How well do first-principles methods describe Gd2AlGe2 (C2/c)?

Volume: calculated: DFT (r2SCAN) 21.66 Å³/atom; PBE+U 22.04 Å³/atom | experiment: 21.62 Å³/atom (diffraction)